Simulation summary

- Zn2TlLa3 in P-3m1: DFT (r2SCAN) density of states within about 0.4 eV of the Fermi energy 0.935 states/eV per atom
- Cr3N2 in R-3m, -2.4% uniaxial strain along [1-100]: DFT (LDA) density of states within about 0.2 eV of the Fermi energy 0.760 states/eV per atom, elastic strain energy 8.295 meV atom⁻¹, uniaxial stress (+ tensile, − compressive) -13.61 GPa
- SiC in P4_2/mnm, -3% uniaxial strain along [100]: DFT (r2SCAN) unit cell dimension c 3.085 Å, density 3.155 g cm⁻³, mean nearest-neighbour (NN) spacing 1.852 Å, minimum distance from C to its nearest neighbors 1.852 Å, maximum first-shell C–neighbour separation r_max 1.900 Å, average lateral strain 0.598 %; vs measured: unstrained SiC (phase not stated): density 3.211 g/cm³ (black abrasive grain, 98.7% SiC)
- AgRaSF in P4/nmm: DFT (r2SCAN) average electron effective mass 0.31 m₀
- TiMoGeC3 in P3m1, -0.8% biaxial strain in the (0001) plane: PET-MAD-S 1.6 (machine-learned potential) frequency of the lowest Γ-point optical mode (negative values denote imaginary frequencies) 50.70 cm^-1
- HgCd2Mg2S5 in Imm2: DFT (r2SCAN) ε(0) 9.4
- TaW3Ru2 in Cmmm: DFT-PBEsol (remark: without LO-TO splitting) highest optical phonon frequency at Γ 225 cm^-1
- SnTiBa2Se6 in Fm-3m: DFT (LDA) enthalpy of formation -1.13 eV per atom
- BiCu2KCl6 in R-3: PBEsol+D3(BJ) (remark: doubtful: it relaxed to a cell whose proportions differ from the given one's by over 8%) enthalpy of formation -1.00 eV per atom
- SC16 GaAs in Pa-3, +3% uniaxial strain along [001]: Tersoff (force field) volume 20.8 A^3/atom; vs measured: unstrained GaAs (F-43m): volume 22.59 Å³/atom (diffraction)
- KMg4As3 in P4/mmm, on the lattice of KMg4Sb3: DFT (r2SCAN) computed E_gap 1.28 eV
- Mg2CdSe2Te in Cmc2_1: DFT (r2SCAN) average electron effective mass 0.19 m₀
- Ga2ZnPt3 in P4/mmm: r2SCAN+SOC density of states within about 0.2 eV of the Fermi energy 0.287 states/eV per atom
- InGaAl4P2Bi4 in Cm: r2SCAN+SOC volume 28.7 A^3/atom
- Ga4InSb5 in I-4m2: DFT-PBEsol K0 49 GPa
- NbTi in Cmmm: r2SCAN-L computed E_gap 0.00 eV
- Ga2SrS4 in I422: PET-OMat-S (machine-learned potential) enthalpy of formation -1.14 eV per atom
- TaNb2Mo5 in I4/mmm: hybrid DFT (HSE06) (remark: doubtful: it includes the strain energy of another functional's geometry) enthalpy of formation -0.14 eV per atom
- AlNb3C in Pm-3m: PET-OMat-S (machine-learned potential) frequency of the lowest Γ-point optical mode (negative values denote imaginary frequencies) 147.9 cm^-1
- ZnMgO2 in P4/nmm, at 4.5 GPa: optB88-vdW volume 9.6 A^3/atom
- Bi2GaBaLi in I-4m2, on the lattice of LiBaAlBi2: DFT (r2SCAN) mean nearest-neighbour (NN) spacing 3.033 Å, average Ga-site bond length (8 nearest neighbors) 3.024 Å
- MoNa2O2Se2 in C2/c: DFT-PBEsol (remark: doubtful) hole effective mass (harmonic mean over directions) 1.601 m₀
- Ca4Na4As3P in P-43m: DFT (r2SCAN) average electron effective mass 0.62 m₀
- SnPbTe2 in R-3m: rSCAN computed E_gap 0.59 eV
- RbCsZn2P2 in P-3m1: optB86b-vdW frequency of the lowest Γ-point optical mode (negative values denote imaginary frequencies) 48.62 cm^-1
- TaKAs2 in I-42d, +1.6% biaxial strain in the (001) plane, other dimensions held: PET-OMat-S (machine-learned potential) elastic strain energy 3.042 meV atom⁻¹, average in-plane normal stress (+ tensile, − compressive) 0.828 GPa
- CuRh3 in I4/mmm: PET-OMAD-S (machine-learned potential) G_VRH 118.6 GPa, Hill-averaged Young's modulus 308.2 GPa, C11 362.7 GPa, C12 205.7 GPa, C13 195.4 GPa, C33 378.2 GPa
- LN-type TiZnO3, -3% biaxial strain in the (0001) plane: MACE-MPA-0 (machine-learned potential) volume 10.3 A^3/atom
- merenskyite (PdTe2), -1% uniaxial strain along [11-20]: hybrid DFT (HSE06) density of states within about 0.2 eV of the Fermi energy 0.378 states/eV per atom, Fermi-surface average of vF 7.127 10⁵ m/s, elastic strain energy 0.753 meV atom⁻¹, uniaxial stress (+ tensile, − compressive) -0.933 GPa
- LiCa2AlO4 in I-42m: DFT-PBEsol frequency of the lowest Γ-point optical mode (negative values denote imaginary frequencies) -50.17 cm^-1, mean electronic dielectric constant ε∞ 3.165, long-wavelength index of refraction (isotropic average) 1.779, optical anisotropy Δn (ne − no) 0.034
- NiPt2Mg in Cmmm: AM05 frequency of the lowest Γ-point optical mode (negative values denote imaginary frequencies) 68.43 cm^-1
- ZnAl2O4 in Cmcm: DFT (LDA) computed E_gap 3.57 eV